Calculated properties

1. cadmium iodide (CdI2), 2D form, in-plane strain: +2.25%, biaxial: SCAN strain energy 3.942 meV/atom, mean in-plane 2D stress (positive = tensile) 0.651 N/m
2. ordered Ga0.5Al0.5N (space group P3m1), P3m1 ordering, 17% unlike pairs: PBE E_rel (reference: P3m1 ordering, 33% unlike pairs) -0.880 meV/atom
3. Cd2SeTe (space group R3m): Stillinger-Weber (force field) atomic volume 30.7 Å³ per atom
4. barium titanium tin oxide (Ba2TiSnO6) (space group P4/mmm): rigid-ion Morse (force field) atomic volume 13.4 Å³ per atom
5. tungsten oxide (WO3) (space group Pm-3m), biaxially strained by -0.5% in the (001) plane: PBE (remark: without LO-TO splitting) maximum zone-center phonon frequency (no LO-TO splitting) 586 cm^-1
6. orthorhombic LaGaO3 (space group Pnma): SevenNet-0 (machine-learned potential) atomic volume 12.2 Å³ per atom; vs experimental value: volume = 11.78 Å³/atom (diffraction)
7. wurtzite CdSe (space group P63mc), biaxially strained by +2.4% in the (0001) plane: PBE atomic volume 30.7 Å³ per atom; vs experimental value: unstrained CdSe (P63mc): volume = 28.05 Å³/atom (diffraction)
8. ordered Cd0.75Zn0.25Se (space group P-43m): PET-OMat-S (machine-learned potential) lowest ω_opt(Γ) (< 0 if imaginary) 43.22 cm^-1
9. rhenium technetium boride (ReTcB4) (space group C2/m), biaxially strained by +0.75% in the (001) plane: PBE calculated E_g 0.00 eV
10. hafnium tin sulfide (HfSnS4) (space group P3m1), biaxially strained by +1% in the (0001) plane: PET-OMat-S+D3(BJ) (machine-learned potential) atomic volume 22.6 Å³ per atom
11. ordered CaCl1.5Br0.5 (space group P3m1): PET-MAD-S 1.6+D3(BJ) (machine-learned potential) elastic stiffness coefficient c44 5.76 GPa
12. ordered WS1.5Te0.5 (space group Pmn21): optB86b-vdW (remark: doubtful) electron effective mass 0.54 m_e
13. chalcopyrite MgSiAs2: PBEsol (remark: doubtful) mean electronic dielectric constant ε_∞ 10.29, mean long-wavelength refractive index 3.208
14. Cr3BTeO9 (space group P63): PBE+U largest atomic spin magnetic moment 2.960 Bohr magnetons
15. MoSeTe (space group P-6m2): MACE-MPA-0+D3(BJ) (machine-learned potential) elastic stiffness coefficient c44 12.08 GPa, Poisson's ratio (Hill) 0.269
16. bismuth titanium aluminum oxide (Bi2TiAlO6) (space group P4/mmm), 9 GPa: PBE unit cell dimension a 3.839 Å, length of lattice vector c 7.645 Å, mass per unit volume 8.679 g cm⁻³, average nearest-neighbor distance 2.045 Å, d_min(Bi–first shell) 2.634 Å, maximum first-shell bond length around bismuth 2.786 Å
17. lithium magnesium manganese oxide (Li2MgMn3O8) (space group R-3m): PBE unit cell dimension a 5.769 Å, length of lattice vector c 14.68 Å, mass per unit volume 3.897 g cm⁻³, average nearest-neighbor distance 1.928 Å
18. cadmium manganese oxide (Cd2MnO4) (space group Fmmm): LDA total magnetic moment per atom 0.00 Bohr magnetons per atom
19. ordered Ta0.5Nb0.5C (space group P2/m): PBEsol density of states within about 0.4 eV of the Fermi energy 0.336 states/eV per atom, energy relative to the ordered C2/m structure 0.698 meV/atom
20. Mg3Zn5O8 (space group Pm), +2% uniaxial strain along [001]: PBEsol atomic volume 11.9 Å³ per atom
21. SnSi2O6 (space group C2/c), biaxially strained by -1% in the (100) plane: HSE06@PBE calculated minimum direct band gap 5.238 eV
22. Hf3W3Ga2 (space group R32): RPBE (remark: doubtful: it includes the strain energy of another functional's geometry) ΔH_f 0.05 eV atom⁻¹
23. Al2B4N3Sb3 (space group Amm2): r²SCAN+rVV10 mass per unit volume 4.168 g cm⁻³, average nearest-neighbor distance 1.778 Å, unit cell dimension a 6.717 Å, lattice constant b 3.383 Å, length of lattice vector c 17.69 Å, average distance from the Sb site to its first coordination shell 2.154 Å
24. Si2GeO6 (space group C222): PBE atomic volume 14.9 Å³ per atom
25. ordered Si0.5Ge0.5 (space group P-6m2): GFN1-xTB (tight binding) atomic volume 23.2 Å³ per atom
26. BAlN2 (space group P3m1): optB86b-vdW atomic volume 8.3 Å³ per atom
27. lithium nitride (Li2N3) (space group C2/m): HSE06 calculated E_g 0.00 eV
28. zinc-blende GaN (space group F-43m): PBE (remark: without LO-TO splitting) maximum zone-center phonon frequency (no LO-TO splitting) 517 cm^-1; vs experimental value: highest zone-centre phonon = 552 cm⁻¹
29. gamma-Ge3N4 (space group Fd-3m), +1% [110] uniaxial strain: LDA electron effective mass 0.22 m_e
30. ordered NaTa0.5Nb0.5O3 (space group R-3): HSE06@PBE calculated minimum direct band gap 4.117 eV
31. ordered W0.5Mo0.5S1.75Se0.25 (space group P3m1): GFN1-xTB (tight binding) calculated E_g 1.06 eV
32. intermetallic TiTa (space group R-3m): PBE ΔH_f 0.14 eV atom⁻¹